Compound & Space group & Case & Theory & Remark & Result & experiment \\
\hline
gadolinium copper oxide (GdCuO$_2$) & Ibam & - & PBE+U & - & largest spin moment on one atom 6.860 μB & - \\
B1 InN & - & at 3 GPa & r2SCAN & - & shear modulus (Hill average) 115.8 GPa; Young's modulus (Hill average) 291.3 GPa; enthalpy relative to the wurtzite structure 114.3 meV/atom & - \\
alpha-Ga2O3 & R-3c & - & SevenNet-0 (machine-learned potential) & - & energy relative to the C2/m structure 33.86 meV/atom & - \\
Eu$_2$SeTe & R$\bar{3}$m & - & r²SCAN+rVV10 & - & mean Fermi velocity 1.505 10⁵ m/s; largest spin moment on one atom 6.553 μB & - \\
CuAu-ordered AlGaN$_2$ & - & - & PBE & without LO-TO splitting & highest zone-center phonon frequency 671 cm-1 & - \\
intermetallic Pd$_2$CuSn & P$\bar{6}$m2 & - & PBE & - & density of states within about 0.2 eV of the Fermi level 0.393 states/eV per atom; mean Fermi velocity 6.473 10⁵ m/s & - \\
cesium rubidium chloride (Cs$_5$RbCl$_6$) & P$\bar{3}$m1 & - & SevenNet-0 (machine-learned potential) & - & volume 42 Å³/atom & - \\
silver copper oxide (AgCuO) & Cmme & at 5 GPa & PBEsol & - & calculated band gap 0.0 eV & - \\
tantalum niobium phosphide (TaNb$_2$P$_3$) & Amm2 & - & PBEsol & - & density 8.184 g/cm³; mean distance to the nearest neighbour 2.521 Å; lattice constant a 3.320 Å; lattice constant b 3.287 Å; lattice constant c 17.09 Å; mean distance from the P site to its 6 nearest neighbours 2.522 Å & - \\
NbMoO5 & Amm2 & +2% biaxial strain in the (010) plane, other dimensions held & PBEsol & - & mean distance to the nearest neighbour 1.915 Å; shortest distance from O to its first shell of neighbours 1.826 Å; longest distance from O to its first shell of neighbours 2.091 Å & - \\
WO3 & P4/ncc & at 8 GPa & MACE-MPA-0 (machine-learned potential) & - & volume 13 Å³/atom & WO3 (P4/ncc) at ambient pressure: volume 13.74 Å³/atom (diffraction) \\
zinc gallium aluminum oxide (Zn$_3$GaAlO$_6$) & R3m & - & PBEsol & - & mean electron effective mass 0.22 m_e & - \\
indium gallium aluminum sulfide (In$_2$GaAlS$_6$) & P$\bar{6}$m2 & - & PBE0@PBE & - & calculated smallest direct gap 2.009 eV & - \\
Br$_4$Cs$_3$La$_3$Si$_2$ & Cc & - & PBE & - & lowest optical phonon at the zone centre (negative if imaginary) 21.88 cm⁻¹ & - \\
Zr2As3PS12 & Pm & +2.25% shear strain between [001] and [010] & PBE & without LO-TO splitting & highest zone-center phonon frequency 607 cm-1 & - \\
yttrium ruthenium silicide (YRu$_3$Si$_2$) & P6/mmm & - & PBEsol & - & formation energy -0.7 eV/atom & - \\
titanium zirconium chromium nitride (TiZrCrN$_3$) & I4mm & - & PBE & - & net magnetic moment 0.4 μB/atom & - \\
GeS & - & two-dimensional crystal, on the lattice of GeSe & PBE0@PBE & - & calculated band gap 3.0 eV & - \\
TaNbO5 & Pm & +1.5% biaxial strain in the (001) plane & HSE06@PBE & - & calculated smallest direct gap 3.975 eV & - \\
GeN$_2$Zn & P$\bar{6}$m2 & at 6 GPa & LDA & doubtful & density of states within about 0.2 eV of the Fermi level 0.269 states/eV per atom & - \\
GeSiTa$_2$ & Pmm2 & - & PBEsol & - & volume 16 Å³/atom & - \\
cadmium tin oxide (CdSnO$_2$) & P4/nmm & - & rev-vdW-DF2 & - & density of states within about 0.2 eV of the Fermi level 0.188 states/eV per atom & - \\
aluminum niobium oxide (AlNbO$_4$) & Pbcn & +1.2% biaxial strain in the (001) plane & SevenNet-0 (machine-learned potential) & - & energy relative to the unstrained cell 3.232 meV/atom; mean in-plane stress, positive in tension 4.105 GPa & - \\
CNSc$_2$ & R$\bar{3}$m & - & PBE & without LO-TO splitting & highest zone-center phonon frequency 604 cm-1 & - \\